Simulation summary

## monoclinic Li2 Mg1 Na2 Te4 Zn1 in #8
r²SCAN+rVV10 results
volume: 26.7 Å³/atom

## monoclinic Cl1 S1 V1 in #12, uniaxial [010] strain of -0.8%
DFT (LDA) results
theoretical band gap: 0.00 eV

## hexagonal zirconium disilicide in #181
WC results
density of states within about 0.2 eV of the Fermi level: 0.459 states/eV per atom

## orthorhombic Ca1 Eu1 Fe4 Si4 in #65, -2% biaxial strain parallel to (010)
DFT-HSE06 results
remark: doubtful
volume: 16.7 Å³/atom

## C20Cl14N4 in P-1, at 3 GPa
PBEsol+D3(BJ) results
hole mass (harmonic mean over directions): 3.586 m_e

## GaAl4PAs4 in Imm2
DFT-HSE06 results
theoretical band gap: 2.12 eV

## rhombohedral As1 Sb2 Te1 in #166
DFT-r2SCAN results
volume: 27.7 Å³/atom

## tetragonal Bi4 Hf1 Pt4 Zr2 in #121, sheared by +1.12% between the [100] and [001] axes
DFT-HSE06 results
energy relative to the unstrained cell: 0.494 meV/atom
shear stress: 0.579 GPa

## Mo2Re2S5TeSe2 in Pm, +1% uniaxial strain along [100]
DFT-r2SCAN results
theoretical band gap: 0.00 eV

## tetragonal As2 Ba2 Ca2 O1 in #139
DFT (LDA) results
remark: doubtful: it includes the strain energy of another functional's geometry
energy of formation: -1.86 eV/atom

## BeZrIrAl in P-42m
PET-OMat-S (machine-learned potential) results
volume: 15.3 Å³/atom

## monoclinic Al5 As7 Ga3 P1 in #6, uniaxial [001] strain of -1.6%
DFT-r2SCAN results
hole mass (harmonic mean over directions): 0.237 m_e
energy relative to the unstrained cell: 2.582 meV/atom
uniaxial stress, positive in tension: -2.245 GPa

## N-diniobium pentoxide, +1.5% biaxial strain parallel to (100)
DFT-HSE06 results
strain normal to the (100) plane: -1.455 %

## orthorhombic silver aluminum ditelluride in #33
DFT-HSE06 results
mean electron mass: 0.14 m_e

## monoclinic Ag2 Na2 P1 Rb2 Sb1 in #6
DFT (LDA) results
remark: doubtful: it includes the strain energy of another functional's geometry
energy of formation: -0.33 eV/atom

## ZrO2 in Pca21, +3% biaxial strain in the (010) plane
revTPSS results
mean electron mass: 1.35 m_e

## tetragonal Cr2 Cu1 Pd1 in #123
DFT-r2SCAN results
net moment: 0.00 μB/atom

## orthorhombic C6 Hf1 Ta6 V2 in #71
DFT-r2SCAN results
theoretical band gap: 0.00 eV

## hexagonal chromium dinitride in #187
vdW-DF3-opt1 results
bulk modulus: 344 GPa
measured: CrN2 (P63/mmc): bulk modulus 286 GPa (in situ high-pressure X-ray diffraction)

## monoclinic F1 N5 Y6 in #12, -2% biaxial strain parallel to (001)
optB88-vdW results
density of states within about 0.4 eV of the Fermi level: 0.203 states/eV per atom

## orthorhombic Cd1 In2 Pd3 Y3 in #38
PET-OMat-S (machine-learned potential) results
bulk modulus: 81 GPa

## hexagonal Ca1 Cd1 H1 P1 in #186, +2% biaxial (0001) strain at constant perpendicular cell length
DFT-r2SCAN results
energy relative to the unstrained cell: 6.431 meV/atom
mean in-plane stress, positive in tension: 2.705 GPa

## cubic In7 Te1 in #225, uniaxial [110] strain of -1.5%
DFT-r2SCAN results
remark: doubtful: the k-mesh, or the interpolation on it, may be too coarse
density of states within about 0.2 eV of the Fermi level: 0.352 states/eV per atom
energy relative to the unstrained cell: 0.420 meV/atom
uniaxial stress, positive in tension: -0.458 GPa

## tetragonal Ag1 Cr1 Rh2 in #123
RPA@PBEsol results
remark: doubtful: it includes the strain energy of another functional's geometry
energy of formation: 0.02 eV/atom